First-principles data

Zr2Ti2VN5 (Imm2) was studied in PET-OMat-S (machine-learned potential), where its mean atomic volume equals 10.6 Å3/atom.
RhSn (P213) was studied in GGA-PBEsol, where its mean atomic volume equals 16.8 Å3/atom. Experiment gives RhSn (P213) a volume of 16.92 Å³/atom (diffraction).
Al2SbAs (P3m1) was studied in PET-MAD-S 1.6 (machine-learned potential), where its mean atomic volume equals 26.2 Å3/atom.
Hf2ZrCN2 (I4mm) was studied in PET-OMat-S (machine-learned potential), where its mean atomic volume equals 12.1 Å3/atom.
Within GGA-PBEsol, AgHf2N3 (R-3m) is found to have a mean atomic volume of 13.4 Å3/atom.
Within SCAN, ordered Sn0.5Ge0.5 (F-43m) is found to have a mean atomic volume of 28.8 Å3/atom.
Within SevenNet-0+D3(BJ) (machine-learned potential), antimony tribromide (C2/m) is found to have a mean atomic volume of 33.2 Å3/atom. Experiment gives SbBr3 (P212121) a volume of 34.39 Å³/atom (diffraction).
diamond cubic silicon was studied in GGA-PBEsol, where its mean atomic volume equals 20.0 Å3/atom. Experiment gives it a volume of 20.02 Å³/atom (298 K, diffraction).
Sn2SiGeS8 (C2) was studied in PET-OMat-S (machine-learned potential), where its mean atomic volume equals 27.0 Å3/atom.
PdP2 (C2/c) was studied in GGA-PBEsol, where its mean atomic volume equals 16.5 Å3/atom.
Zr3RuW2Si3 (Amm2) was studied in GGA-PBE, where its mean atomic volume equals 16.6 Å3/atom.
Within GGA-PBEsol, Al2InGaTe3Se (Immm) is found to have a mean atomic volume of 24.5 Å3/atom.
tetragonal CsAgCl2 was studied in GGA-PBEsol, where its mean atomic volume equals 30.0 Å3/atom. In experiments on CsAgCl2 (Cmcm), the volume is 29.84 Å³/atom (diffraction).
Within GGA-PBEsol, ordered NiP0.5As0.5 (P-6m2) is found to have a mean atomic volume of 13.0 Å3/atom.
In2PN (P-4m2) was studied in r²SCAN, where its mean atomic volume equals 20.2 Å3/atom.
Within GGA-PBE, ordered WGe0.5Si1.5 (Imma) is found to have a mean atomic volume of 14.1 Å3/atom.
Within GGA-PBEsol, ordered In0.4Al0.6As0.8Sb0.2 (Cm) is found to have a mean atomic volume of 26.1 Å3/atom.
Within LDA+U, pyrochroite H2MnO2 (P-3m1) (remark: not the ground state) is found to have a mean atomic volume of 8.1 Å3/atom. Measurements on it find a volume of 8.20 Å³/atom (300 K, diffraction).
Co3Pd2 (C2/m) was studied in SevenNet-0 (machine-learned potential), where its mean atomic volume equals 13.0 Å3/atom.
ordered BiSbSe1.5Te1.5 (Cm) was studied in PBE+D3(BJ), where its mean atomic volume equals 29.9 Å3/atom.
Within rigid-ion Morse (force field), ordered ZnSn0.5Ge0.5O3 (C2/m) is found to have a mean atomic volume of 11.5 Å3/atom.
scandium niobate (Cmc21) was studied in r²SCAN, where its mean atomic volume equals 12.7 Å3/atom.
Within PET-OMAD-S (machine-learned potential), ordered Sr0.75Ca0.25 (P63/mmc) is found to have a mean atomic volume of 49.0 Å3/atom.
ordered TiCoSb0.5As0.5 (P-4m2) was studied in MACE-MPA-0+D3(BJ) (machine-learned potential), where its mean atomic volume equals 15.5 Å3/atom.
D019 WCo3 was studied in GGA-PBEsol, where its mean atomic volume equals 11.2 Å3/atom. As measured, WCo3 (P63/mmc) has a volume of 11.69 Å³/atom (diffraction).
beta-AlGaO3 was studied in SevenNet-l3i5+D3(BJ) (machine-learned potential), where its mean atomic volume equals 10.2 Å3/atom.
ZnSiS3 (R3m) was studied in PBE+D3(BJ), where its mean atomic volume equals 18.3 Å3/atom.
K2Zn2O3 (P21/c) was studied in MACE-MPA-0 (machine-learned potential), where its mean atomic volume equals 15.7 Å3/atom.
Within PET-OMAD-S+D3(BJ) (machine-learned potential), ordered In0.75Ga0.25As (P3m1) is found to have a mean atomic volume of 26.0 Å3/atom.
Within PET-OMat-S (machine-learned potential), TaGeSi (Fdd2) is found to have a mean atomic volume of 15.6 Å3/atom.
Within GGA-PBE, alpha-Sn (Fd-3m) is found to have a mean atomic volume of 36.8 Å3/atom. When it is measured, the volume is 34.19 Å³/atom (diffraction).
Within r2SCAN+D3(BJ), Sn3S2Se4 (R3) is found to have a mean atomic volume of 25.2 Å3/atom.